Calculated properties

lithium hydroxide (space group No. 160)
functional: GW (G0W0@PBE)
calculated band gap: 7.85 eV

Mo3TaC4 (space group No. 65)
functional: vdW-DF-cx
calculated band gap: 0.00 eV

CuPt-ordered Ga0.5Al0.5As (space group No. 160), P = 0.5 GPa
functional: GW (G0W0@PBEsol)
calculated band gap: 1.50 eV

GeSiO4 (space group Cmmm), +4.5% shear strain between [001] and [010]
functional: DFT (LDA)
calculated band gap: 3.37 eV

AlCuTi2 (space group No. 65), +3.6% [100] uniaxial strain
functional: SCAN
calculated band gap: 0.00 eV

gallium(II) sulfide, 2D slab
functional: HSEsol
calculated band gap: 3.46 eV

cubic cesium lead chloride
functional: HSE06@PBE
calculated band gap: 2.77 eV

Al2GaScAs4 (space group No. 123)
functional: DFT-HSE06
calculated band gap: 0.00 eV

B6N5As (space group No. 155)
functional: HSE06@PBE
calculated band gap: 2.31 eV

Cr6YGe6 (space group No. 191)
functional: revTPSS
calculated band gap: 0.00 eV
expt.: band gap = 0 eV (a metal, no gap)

platinum disulfide, 2D slab
functional: WC
calculated band gap: 1.79 eV

Cd3SeTe2 (space group P3m1)
functional: DFT-HSE06
calculated band gap: 1.21 eV

zinc-blende cadmium sulfide, +0.75% isotropic strain within the (111) plane
functional: PBEsol0
calculated band gap: 2.62 eV
expt.: unstrained CdS (sphalerite, F-43m): band gap = 2.42 eV (298 K)

ScGa2N3 (space group No. 186)
functional: DFT (LDA)
calculated band gap: 2.07 eV

K2NiF4-type barium orthoplumbate
functional: DFT (LDA)
calculated band gap: 1.37 eV
expt.: band gap = 1.7 eV (tetragonal, powder)

cubic PbTiO3 (space group Pm-3m), started as Pm-3m
functional: GW (G0W0@LDA)
calculated band gap: 2.81 eV

indium arsenide (space group No. 186), at the lattice parameters of InP
functional: DFT (LDA)
calculated band gap: 0.20 eV
expt.: InAs (wurtzite, P63mc): band gap = 0.48 eV (nanostructure, 10 K, polarized photocurrent spectroscopy)

hexagonal zinc sulfide
functional: DFT-PBEsol
calculated band gap: 1.94 eV
expt.: band gap = 3.91 eV (2H, 2 K, gap at Gamma)

ordered In0.25Ga0.75N (space group No. 156), -0.5% isotropic strain within the (0001) plane
functional: DFT (LDA)
calculated band gap: 0.57 eV
expt.: In0.25Ga0.75N (alloy, wurtzite, P63mc): band gap = 2.71 eV (film, spectroscopic ellipsometry)

silver chromite (space group No. 12)
functional: DFT-r2SCAN
calculated band gap: 1.68 eV
expt.: AgCrO2 (R-3m): band gap = 1.68 eV

iron(III) fluoride (space group No. 221), +0.8% isotropic strain within the (001) plane
functional: DFT-r2SCAN
calculated band gap: 1.09 eV

ReMo2WS8 (space group No. 156), biaxially strained by +2% in the (0001) plane, cell otherwise fixed
functional: optB88-vdW
calculated band gap: 0.00 eV

InGaAlAs3 (space group P3m1)
functional: B3LYP
calculated band gap: 1.31 eV

S (space group P3121), at 1.5 GPa
functional: DFT-HSE06
calculated band gap: 2.29 eV
expt.: S (Fddd) at ambient pressure: band gap = 2.6 eV (300 K)